Within vdW-DF-cx, a two-dimensional crystal of vanadium diselenide in P-3m1 (1L) (remark: not the ground state) is found to have a net spin moment of 0.13 μB per atom.

The (001) surface of fcc cobalt (19.1 Å thin film) was studied in RPBE, where its net spin moment equals 1.62 μB per atom.

Cd2Hg2LuEu3 in P-4m2 was studied in DFT (PBE), where its net spin moment equals 2.64 μB per atom.

The (100) surface of NiFe2 in C2/m (18.4 Å thin film) was studied in DFT (r2SCAN), where its net spin moment equals 2.06 μB per atom.

The (010) surface of NiCoFe in Imm2 (8.8 Å thin film) was studied in DFT (PBEsol), where its net spin moment equals 1.69 μB per atom.

When Co0.75Mn0.25 (alloy, Fm-3m) is measured, the saturation moment per atom is 0.5 μB (magnetisation). Co3Mn in P4/mmm was studied in DFT (PBE), where its net spin moment equals 2.05 μB per atom.

The (110) surface of FeAl in Pm-3m (6.1 Å film) was studied in DFT (PBE), where its net spin moment equals 0.85 μB per atom.

Within SCAN, Al4Ni2CoPt in P4mm is found to have a net spin moment of 0.09 μB per atom.

Within DFT (PBE), the (111) surface of L12 Ni3Fe in Pm-3m (4.0 Å thin film) is found to have a net spin moment of 1.16 μB per atom.

The (001) surface of B20 MnSi in P213 (4.5 Å film) was studied in BLYP, where its net spin moment equals 1.06 μB per atom.

Within DFT (LDA), a two-dimensional crystal of LaCeTeI2 in R3m (1L) is found to have a net spin moment of 0.23 μB per atom.

NiCo2 in P-3m1 was studied in vdW-DF2, where its net spin moment equals 1.27 μB per atom.